Computed values

[r2SCAN+rVV10] (211) Ba2As surface (I4/mmm): E_surf = 0.49 J/m2
[r²SCAN] Zr2W3B3 (Cmcm): volumetric mass density = 12.12 g cm⁻³, E_compound − E_competing phases = 157 meV per atom, cohesive energy of the solid = 7.20 eV per atom, density of states at the Fermi level = 0.26 per eV per atom
[r²SCAN] Mg3Co4Ge3 (P4/nmm): ΔEf = -0.18 eV per atom
[HSE06+D3] Y2ZrGeSe6 (P-1): ΔEf = -1.59 eV per atom
[r2SCAN+rVV10] CsRb3CaCr3Br6Cl6 (P4mm): ΔEf = -1.84 eV per atom
[r²SCAN] Si3O4N2H2 (I-42m): atomic volume = 14.9 Å³/atom
[r2SCAN+rVV10] YMgAsS (P3m1): ΔEf = -1.66 eV per atom
[HSE] Na4CdO3 (P-1): calculated energy gap = 2.63 eV
[r2SCAN+U] Ba2NiSeO6 (R-3m): calculated smallest direct gap = 2.35 eV
[r2SCAN+DMFT at 600 K, paramagnetic] CrNb6O4 (P4/mmm), double counting: following, bands: r2scan, kelvin: 600: calculated paramagnetic-phase band gap from dynamical mean-field theory = 0.0 eV, maximum persistent local magnetic moment along one axis in the paramagnetic state (DMFT) = 1.32 μB, largest equal-time local moment along one axis in DMFT = 2.41 μB
[G0W0 with spin-orbit coupling] SbO2 (P-6m2): calculated energy gap = 3.06 eV; vs experimental value: SbO2 (Pna21): band gap = 3.26 eV (powder, UV-vis absorption at room temperature)
[r²SCAN] Mg3InN3 (P41): net magnetization = 0.00 μB per atom